{"compound": "ordered Na0.5Li0.5I3O8", "space_group": "P-4, #81", "system": "under 5 GPa pressure", "method": "DFT-PBE", "volume change [%]": -15.88}
{"compound": "ordered Zn0.5Hg0.5Se0.5Te0.5", "space_group": "Pmm2, #25", "system": "(001)-plane biaxial strain: +1.5%", "method": "PET-MAD-S 1.6+D3(BJ) (machine-learned potential)", "average volume per atom [Å3/atom]": 28.6}
{"compound": "MoCo2", "space_group": "Fd-3m", "system": "+0.75% uniaxial strain along [001]", "method": "DFT (LDA)", "remark": "doubtful", "average volume per atom [Å3/atom]": 11.3}
{"compound": "In4NPAs2", "space_group": "I-4, #82", "method": "GFN1-xTB (tight binding)", "average volume per atom [Å3/atom]": 24.2}
{"compound": "tungsten ruthenium oxide (WRuO4)", "space_group": "Cmmm, #65", "system": "(010)-plane biaxial strain: -1%", "method": "DFT-PBE", "average volume per atom [Å3/atom]": 10.9}
{"compound": "ilmenite-type manganese metastannate", "space_group": "R-3, #148", "method": "DFT-PBEsol", "largest atomic spin magnetic moment [Bohr magnetons]": 4.304}
{"compound": "RbAu3NI", "space_group": "P3m1, #156", "method": "PET-OMAD-S (machine-learned potential)", "frequency of the lowest Γ-point optical mode (negative values denote imaginary frequencies) [cm-1]": 31.52}
{"compound": "molybdenum tungsten oxide (MoWO5)", "space_group": "Amm2, #38", "method": "DFT-r2SCAN", "average volume per atom [Å3/atom]": 13.1}
{"compound": "cesium bismuth molybdate", "space_group": "P-3m1, #164", "method": "WC", "remark": "doubtful: it includes the strain energy of another functional's geometry", "formation energy [eV per atom]": -1.94}
{"compound": "In2PN", "space_group": "P-4m2, #115", "method": "DFT-PBE", "average volume per atom [Å3/atom]": 20.8}
{"compound": "HfSi2N4", "space_group": "R3m, #160", "system": "(11-20)-plane biaxial strain: -2%", "method": "DFT-PBEsol", "average volume per atom [Å3/atom]": 9.9}
{"compound": "Sr2TiSnO6", "space_group": "I4/m", "method": "optB88-vdW", "average volume per atom [Å3/atom]": 13.0}
{"compound": "tantalum tungsten carbide (Ta2WC3)", "space_group": "C2/m, #12", "method": "revPBE", "remark": "doubtful: it includes the strain energy of another functional's geometry", "formation energy [eV per atom]": -0.36}
{"compound": "YAl4N5", "space_group": "I4/m", "method": "PET-OMAD-S+D3(BJ) (machine-learned potential)", "bulk modulus [GPa]": 230}
{"compound": "Sr2CuTeO6", "space_group": "I4/m", "system": "+2.4% biaxial strain in the (001) plane, other dimensions held", "experiment": "unstrained Sr2CuTeO6 (tetragonal double perovskite, I4/m): ordered moment = 0.69 μB (powder, for Cu, 1.5 K, neutron diffraction)", "method": "DFT-r2SCAN", "largest atomic spin magnetic moment [Bohr magnetons]": 0.674, "E(ε) − E(0) [meV atom⁻¹]": 13.63, "average in-plane normal stress (+ tensile, − compressive) [GPa]": 7.176}
{"compound": "vanadium dioxide", "space_group": "I4/mmm, #139", "method": "DFT-HSE06", "largest atomic spin magnetic moment [Bohr magnetons]": 0.820}
{"compound": "o-hafnia", "space_group": "Pca21, #29", "system": "-0.8% uniaxial deformation along [010]", "experiment": "unstrained HfO2 (P21/c): volume = 11.53 Å³/atom (diffraction)", "method": "PET-MAD-S 1.6 (machine-learned potential)", "average volume per atom [Å3/atom]": 11.1}
{"compound": "TaNbCN", "space_group": "P63mc", "system": "+0.8% biaxial strain in the (0001) plane", "method": "PET-OMat-S (machine-learned potential)", "average volume per atom [Å3/atom]": 11.5}
{"compound": "HfZrVN3", "space_group": "I4mm", "method": "MACE-MPA-0 (machine-learned potential)", "elastic stiffness constant C44 [GPa]": 88.50, "Poisson's ratio ν_H in the Hill approximation": 0.306, "isotropic aggregate V_P [km/s]": 6.651, "speed of sound (shear waves, polycrystal) [km/s]": 3.516, "Θ_D (elastic) [K]": 523.8}
{"compound": "molybdenum cobalt nickel phosphide (Mo2CoNiP2)", "space_group": "P-62m, #189", "system": "(0001) plane strained biaxially by +1%, remaining dimensions unchanged", "method": "DFT-PBE", "computed electronic band gap [eV]": 0.00}
{"compound": "zinc-blende AlP", "space_group": "F-43m", "system": "+3.6% uniaxial strain along [110]", "experiment": "unstrained AlP (F-43m): density = 2.42 g/cm³", "method": "DFT-PBE", "density [g cm⁻³]": 2.267, "average nearest-neighbour interatomic distance [Å]": 2.386, "shortest Al–neighbor distance in the first coordination shell [Å]": 2.386, "maximum distance from Al to its first-shell neighbors [Å]": 2.413, "mean transverse strain ε_trans [%]": -0.914}
{"compound": "ordered Si0.5Ge0.5", "space_group": "P-3m1, #164", "system": "(0001)-plane biaxial strain: +1.5%", "method": "PET-OMAD-S (machine-learned potential)", "average volume per atom [Å3/atom]": 21.7}
{"compound": "dysprosium yttrium nitride (DyYN2)", "space_group": "P4/mmm, #123", "method": "MACE-MPA-0 (machine-learned potential)", "arithmetic mean of the Voigt and Reuss shear moduli [GPa]": 119.9, "Hill Young's modulus E_H [GPa]": 287.9, "elastic stiffness constant C11 [GPa]": 320.5, "elastic stiffness constant C12 [GPa]": 76.21, "elastic stiffness constant C13 [GPa]": 82.75, "elastic stiffness constant C33 [GPa]": 316.3}
{"compound": "Lu2ScTl9", "space_group": "P-3m1", "method": "DFT-PBE", "formation energy [eV per atom]": -0.10}